orthorhombic PdCuGaO4 (Imma), neutral Ga vacancy, supercell of 28 atoms; DFT-LDA (remark: doubtful: the moment doesn't fit the electron count, so bands are partly filled on this k-mesh); calculated occupied-unoccupied gap 0.000 eV
rhombohedral Cs5AuAs2 (R-3m); HSE; C44 3.38 GPa; νH 0.333; longitudinal sound speed in the polycrystalline material 2.142 km/s; polycrystalline transverse sound velocity 1.072 km/s; Debye temperature derived from elastic moduli 104.0 K
tetragonal ZrSiO4 (zirconium silicate) (I41/amd), Hf dopant on a Zr site, substituted fraction x = 1/8; HSE; calculated largest Eg near the Fermi energy 6.481 eV; calculated occupied-unoccupied gap 6.481 eV [experiment: undoped ZrSiO4 (I41/amd): band gap 7.1 eV (estimate from synchrotron-excited luminescence spectra)]
cotunnite HfO2 (Pnma), Ag substituting for Hf, 25% Ag; r²SCAN; unit-cell edge length a 5.825 Å; lattice parameter b 3.341 Å; c 6.376 Å; average distance from the impurity site to the 9 nearest atoms 2.391 Å; ΔV/V (per-atom volumes) 4.162 %